- Ca3Fe2B4C4As2 in #5: r2SCAN meta-GGA bulk modulus 108 GPa
- Mg5P2Te2 in R-3m: r2SCAN+rVV10 formation energy -0.88 eV/atom
- lanthanum nickel manganese oxide in #155: r2SCAN+U density 6.94 g/cm³, energy above competing phases 33 meV/atom
- Li2VMo3N6 in #8: DFT (PBEsol) bulk modulus 259 GPa
- Fe2AlB2 in P4/mbm: r2SCAN meta-GGA bulk modulus 256 GPa; vs observed: Fe2AlB2 (Cmmm): bulk modulus = 162.4 GPa (298 K, mechanical resonance)
- MnZrF8 in #65: r2SCAN meta-GGA largest atomic moment 2.30 μB, magnetisation 0.00 T, lead of parallel spins over the best other order -1 meV per magnetic atom
- Fe6BeSi in P-6m2, (10-10) surface: r2SCAN meta-GGA surface energy 2.07 J/m2
- SrAl3 in Cmcm: r2SCAN meta-GGA density 2.91 g/cm³, cohesive energy 3.41 eV/atom, states at Fermi level 0.364 per eV per atom
- CaSn(CO3)2 in #14: r2SCAN meta-GGA density 3.78 g/cm³, energy above competing phases 114 meV/atom, cohesive energy 5.63 eV/atom
- CoGa2Se3 in #6: r2SCAN+rVV10 formation energy -0.52 eV/atom
- Bi4Fe3O12 in #220: r2SCAN+U bulk modulus 44 GPa
- SnNbO3F in #33: HSE06 hybrid DFT volume 17.6 Å³/atom
- Fe2TiO5 in C2, transition: Néel: HSE06 fit to orders, Monte Carlo Néel temperature by the fit to orders in HSE06 396 K
- WC-type VN in P-6m2, (11-20) surface: r2SCAN meta-GGA work function 4.18 eV; vs observed: VN (Fm-3m): work function = 3.56 eV
- Fe11O16 in #166: r2SCAN+U calculated band gap 0.56 eV
- Cs2NiBi2 in #63, ISPIN = 1: r2SCAN meta-GGA density 5.83 g/cm³, cohesive energy 2.32 eV/atom, states at Fermi level 0.887 per eV per atom
- MnNH in #129: r2SCAN+rVV10 volume 9.9 Å³/atom
- Zn2Al2PN5 in #59: r2SCAN+rVV10 calculated band gap 2.53 eV
- LaGaO2 in #62: r2SCAN meta-GGA density 6.00 g/cm³, energy above competing phases 127 meV/atom, cohesive energy 5.77 eV/atom
- Ti4Mn2InAl in #115, (113)-oriented surface: r2SCAN meta-GGA surface energy 1.94 J/m2
- CoHfSnO6 in P21212: r2SCAN+U+rVV10 largest atomic moment 0.97 μB, magnetisation 0.00 T, lead of parallel spins over the best other order -4 meV per magnetic atom
- Pt7Al3O6 in #164, (10-12)-oriented surface: r2SCAN meta-GGA surface energy 1.55 J/m2
- GaTa3N6 in #5: r2SCAN meta-GGA formation energy -1.08 eV/atom
- TiCo7 in #225, double counting: fixed, bands: pbesol, kelvin: 600: PBEsol+DMFT at 600 K with a fixed double counting magnetic ions' share of the states at the poorer edge of the gap by DMFT, taken as 0 if there is no gap or a wide band sets it 0.00 %
- Zn3ZrS5 in #156, ISPIN = 1: r2SCAN+rVV10 density 4.03 g/cm³, cohesive energy 4.15 eV/atom, states at Fermi level 0.114 per eV per atom
- diantimony tritelluride in #62: r2SCAN+rVV10 bulk modulus 24 GPa; vs observed: Sb2Te3 (R-3m): bulk modulus = 44.8 GPa (single crystal)
- gallium(II) oxide in #194, ISPIN = 1: r2SCAN meta-GGA volume 13.0 Å³/atom
- dihafnium silicide in #62, (112)-oriented surface: r2SCAN meta-GGA surface energy 1.94 J/m2
- B2N2Se in #4: r2SCAN meta-GGA calculated band gap 1.69 eV
- Na4IrO4 in #87: r2SCAN meta-GGA shear modulus 29 GPa, Young's modulus 73 GPa
- Zn2MnWS6 in P1: r2SCAN+rVV10 density 4.92 g/cm³, energy above competing phases 67 meV/atom, cohesive energy 4.21 eV/atom, states at Fermi level 0.15 per eV per atom
- CrTa2O7 in #119, (112)-oriented surface: r2SCAN meta-GGA surface energy 1.25 J/m2